## GeBrI (space group P3m1, trigonal), neutral V$_{Br}$, 27-atom cell
DFT-LDA results
calculated maximum gap around the Fermi energy: 1.082 eV
calculated highest occupied to lowest unoccupied eigenvalue gap: 0.000 eV

## SnGe$_4$SeTe$_4$ (space group Cm, monoclinic), neutral V$_{Te}$ (site 2 of 4), 30-atom cell
rVV10 results
remark: doubtful
calculated maximum gap around the Fermi energy: 0.327 eV

## GeS (space group R3m, rhombohedral), Sb$_{Ge}$, 25% Sb
DFT (PBE) results
calculated maximum gap around the Fermi energy: 0.313 eV
calculated highest occupied to lowest unoccupied eigenvalue gap: 0.000 eV
measured: undoped GeS (phase not stated): band gap = 1.65 eV (indirect, bulk)

## ordered RuGe$_{0.25}$Si$_{0.75}$ (space group R3, rhombohedral), neutral Ge$_{Si}$, 32-atom cell
PBE0@PBE results
calculated maximum gap around the Fermi energy: 1.247 eV
calculated highest occupied to lowest unoccupied eigenvalue gap: 1.247 eV

## GeSiN$_2$O (space group Cm, monoclinic), neutral V$_{Ge}$, 30-atom cell
DFT (PBEsol) results
calculated maximum gap around the Fermi energy: 2.573 eV
calculated highest occupied to lowest unoccupied eigenvalue gap: 0.104 eV

## Pb2SSe (space group Pm), As substituting for Se, 25% As
hybrid DFT (HSE06) results
calculated maximum gap around the Fermi energy: 0.335 eV
calculated highest occupied to lowest unoccupied eigenvalue gap: 0.000 eV
measured: undoped PbS0.5Se0.5 (alloy, Fm-3m): band gap = 0.33 eV (300 K)

## ordered Ge$_{0.5}$Si$_{0.5}$O$_2$ (space group P$\bar{4}$2$_1$m, tetragonal), neutral O$_{i}$, 24-atom cell
HSE06@PBE results
calculated maximum gap around the Fermi energy: 5.004 eV
calculated highest occupied to lowest unoccupied eigenvalue gap: 5.004 eV

## MgHg$_2$Zn$_3$S$_6$ (space group Cm, monoclinic), Cd$_{Zn}$ (site 3 of 3), 1 in 6
DFT (PBEsol) results
calculated maximum gap around the Fermi energy: 1.051 eV
calculated highest occupied to lowest unoccupied eigenvalue gap: 1.051 eV

## InGa$_2$Al$_3$N$_6$ (space group P3m1, trigonal)
DFT (PBE) results
calculated maximum gap around the Fermi energy: 1.103 eV
calculated highest occupied to lowest unoccupied eigenvalue gap: 1.103 eV

## B$_2$NP (space group R3m, rhombohedral)
DFT (PBEsol) results
calculated maximum gap around the Fermi energy: 0.230 eV
calculated highest occupied to lowest unoccupied eigenvalue gap: 0.230 eV

## cubic SrTiO$_3$ (space group Pm$\bar{3}$m, cubic), neutral V$_{Sr}$, 35-atom cell
DFT (PBEsol) results
calculated maximum gap around the Fermi energy: 1.892 eV
calculated highest occupied to lowest unoccupied eigenvalue gap: 0.000 eV
measured: undoped SrTiO3 (Pm-3m): band gap = 3.2 eV (powder, photoelectrochemical photocurrent spectrum)

## stishovite (SiO$_2$), N$_{O}$, 1 in 16
DFT (PBEsol) results
calculated maximum gap around the Fermi energy: 4.349 eV
calculated highest occupied to lowest unoccupied eigenvalue gap: 0.556 eV
measured: undoped SiO2 (P42/mnm): optical gap = 8.75 eV (single crystal, 290 K, optical absorption threshold)

## delafossite AgRhO2 (space group R-3m), Mn substituting for Ag, 25% Mn
r2SCAN0 results
remark: doubtful: the moment doesn't fit the electron count, so bands are partly filled on this k-mesh
calculated maximum gap around the Fermi energy: 1.373 eV
calculated highest occupied to lowest unoccupied eigenvalue gap: 0.000 eV
cell spin magnetic moment: 4.148 μ_B
largest single-site spin moment (m$_{max}$): 4.293 μ_B
measured: undoped AgRhO2 (R-3m): band gap = 1.7 eV (powder, diffuse reflectance)

## NaMgBO3 (space group C2/c), Si substituting for B, 1 in 6
DFT (PBE) results
calculated maximum gap around the Fermi energy: 1.134 eV
calculated highest occupied to lowest unoccupied eigenvalue gap: 1.120 eV

## Y$_2$ScInN$_4$ (space group Cm, monoclinic)
HSEsol results
calculated maximum gap around the Fermi energy: 1.926 eV
calculated highest occupied to lowest unoccupied eigenvalue gap: 1.926 eV

## HfZrSi$_2$O$_8$ (space group Pm, monoclinic), neutral V$_{O}$ (site 4 of 8), 24-atom cell
DFT (PBE) results
calculated maximum gap around the Fermi energy: 1.847 eV
calculated highest occupied to lowest unoccupied eigenvalue gap: 1.720 eV